Calculated properties

1. Lu8Bi7SiO32 (space group C2): r²SCANh enthalpy of formation -2.2 eV/atom
2. MoIn$_{31}$P$_{32}$ (space group P$\bar{4}$3m, cubic): r²SCAN+rVV10 (remark: the magnetic order is undecided) maximum atomic magnetic moment μ$_{max}$ 0.56 μB, J$_s$ 0.01 T, FM stabilisation energy against the most favourable competing order 0.0 meV per magnetic atom
3. TiSn$_7$O$_{16}$ (space group Immm, orthorhombic), (110) slab: r2SCAN surface formation energy 1.4 J/m2
4. CaPb$_7$Ti$_8$O$_{24}$ (space group Pm$\bar{3}$m, cubic): HSE06 calculated E$_g$ (with SOC) 2.66 eV, mass density 7.82 g/cm^3, signed distance to the hull of all other phases (positive above) 49 meV atom⁻¹
5. Mg$_3$BN$_3$ (magnesium boron nitride) (space group P4/mmm, tetragonal): HSE06 calculated minimum vertical gap between the valence and conduction bands 1.54 eV
6. Na$_2$GeS$_3$ (space group P2$_1$/c, monoclinic): r²SCAN+rVV10 enthalpy of formation -1.0 eV/atom
7. dolomite calcium magnesium carbonate: r²SCAN+U V/N 11 Å³/atom [expt.: volume 10.69 Å³/atom (diffraction)]
8. YU$_2$O$_7$ (space group I4, tetragonal): r2SCAN (remark: the magnetic order is undecided) maximum atomic magnetic moment μ$_{max}$ 0.84 μB, J$_s$ 0.09 T, FM stabilisation energy against the most favourable competing order 0.0 meV per magnetic atom
9. LiSi$_3$P$_3$ (space group Pmc2$_1$, orthorhombic): r2SCAN V/N 20 Å³/atom
10. Ba$_3$Ir(CN)$_3$ (space group P6$_3$/m, hexagonal): r2SCAN mass density 5.26 g/cm^3, signed distance to the hull of all other phases (positive above) -126 meV atom⁻¹, E$_{coh}$ 5.82 eV/atom
11. olivine-type lithium cobalt phosphate, face: (0 1 0): r²SCAN+U overpotential for the oxygen evolution reaction (OER) 0.90 V, free energy change from *OH to *O 2.13 eV, OH adsorption free energy 1.49 eV
12. ordered LaIn$_{0.125}$Ga$_{0.875}$O$_3$ (space group P$\bar{1}$, triclinic): HSE06 calculated bandgap 5.3 eV
13. Pr$_5$As$_4$Te (space group Immm, orthorhombic): r2SCAN (remark: 4f moments left out) magnetic moment 0.0 Bohr magnetons per atom
14. Cd$_3$Al$_2$Ge$_3$O$_{12}$ garnet, (110) slab: r²SCAN+rVV10 surface formation energy 1.7 J/m2
15. Sc3Sb2 (space group P4/nmm): r²SCAN+rVV10 enthalpy of formation -1.0 eV/atom
16. Ba2Cr2Ti4O13 (space group C2/m): r²SCAN+U mass density 4.89 g/cm^3, signed distance to the hull of all other phases (positive above) 1 meV atom⁻¹